Calculated properties

## Al2AsGaSb2 (space group Imm2)
DFT-PBEsol results
remark: doubtful
electron effective mass: 0.15 m_0

## Fe2Co5Ni (space group P4/mmm), -2% uniaxial strain along [001]
DFT-PBEsol results
a: 2.463 Å
unit-cell edge length c: 13.85 Å
D_calc: 9.191 g cm⁻³
mean distance to the closest neighbouring atom: 2.440 Å
distance from nickel to the closest atom in its first coordination shell: 2.439 Å
distance from Ni to its farthest first-shell neighbor: 2.463 Å

## hcp magnesium
DFT-PBE results
atomic volume: 22.9 Å³ per atom
experimental value: volume 23.24 Å³/atom (diffraction)

## AlHf3PbZr3 (space group R-3)
LAK results
remark: doubtful: it includes the strain energy of another functional's geometry
enthalpy of formation: -0.06 eV atom⁻¹